Simulation summary

Crystal, Symmetry, Case, Method, WF [eV], experiment
ScOsB2, Pnma, (201)-oriented surface, r2SCAN, 4.0, -
Ti4TaOs, C2/m, (201)-oriented surface, r2SCAN, 3.7, -
Ti4V3, R-3m, (02-27)-oriented surface, r2SCAN, 3.5, -
ScFe3Si2, P6/mmm, (21-30)-oriented surface, r2SCAN, 3.8, -
YPdAu2, Pmmn, (012)-oriented surface, r2SCAN, 4.5, -
ScWC2, I41/amd, (100)-oriented surface, r2SCAN, 3.4, -
YHf2N2, Immm, (105)-oriented surface, r2SCAN, 2.9, -
Y3InTe2, Immm, (010)-oriented surface, r2SCAN+rVV10, 3.6, -
CaCuIn2, Cmcm, (170) surface, r2SCAN, 3.3, -
Co2Ge3, C2/c, (010)-oriented surface, r2SCAN, 4.6, -
SrPd2Au4, I4/mmm, (101)-oriented surface, r2SCAN, 3.3, -
beta-Nb2C, P-31m, (10-11) surface, r2SCAN, 3.1, -
Ta2Co, I4/mcm, "(100)-oriented surface, NM calculation", r2SCAN, 4.2, -
LaMg3Ga2, P6/mmm, (21-31)-oriented surface, r2SCAN, 3.5, -
Ti3Co4Cu, R-3m, (11-20)-oriented surface, r2SCAN, 4.4, -
SrAg4Si2, Cmmm, (041)-oriented surface, r2SCAN, 3.7, -
Y4PtTe, Pnma, (100)-oriented surface, r2SCAN, 2.9, -
Ti5CuSb3, P63/mcm, (0001) surface, r2SCAN, 3.5, -
Zr3ON, R-3, (10-11)-oriented surface, r2SCAN, 2.8, -
Y4Mg3Ir2, P2/m, (10-2)-oriented surface, r2SCAN, 3.0, -
Zr2Ir, I4/mcm, (100)-oriented surface, r2SCAN, 3.8, -
Hf5Si4, P41212, (100)-oriented surface, r2SCAN, 4.1, -
Sc5AsSe5, C2/m, (101)-oriented surface, r2SCAN+rVV10, 3.6, -
Ni3Pd4, R-3m, (0001)-oriented surface, r2SCAN, 4.6, -
Fe9ZnGe2, P4/mmm, (113)-oriented surface, r2SCAN, 4.7, -
B2 ScIr, -, (110)-oriented surface, r2SCAN, 4.2, -
Ga, C2/c, (041)-oriented surface, r2SCAN, 4.3, Ga (Cmce): work function 4.2 eV
Zr2Se3, C2/m, (010)-oriented surface, r2SCAN+rVV10, 4.3, -
ErFe2Al, P63/mmc, (11-24)-oriented surface, r2SCAN, 3.7, -
Ti5Ga3O, P63/mcm, (21-32)-oriented surface, r2SCAN, 3.8, -
CaRhBi, Pnma, (210) surface, r2SCAN+rVV10, 3.7, -
Cu8As, I4/mmm, (111)-oriented surface, r2SCAN, 4.6, -